FeSbO2F2 (C2/c): calculated and measured properties

Volume
- calculated, SevenNet-0 (machine-learned potential): 13.82 Å³/atom
- calculated, PBE+U: 13.92 Å³/atom
- calculated, r²SCAN+U: 13.26 Å³/atom
- calculated, DFT-r2SCAN: 13.11 Å³/atom
- calculated, DFT-PBEsol: 13.13 Å³/atom
- calculated, PET-OMat-S (machine-learned potential): 13.92 Å³/atom
- experiment: 13.15 Å³/atom (293 K, diffraction)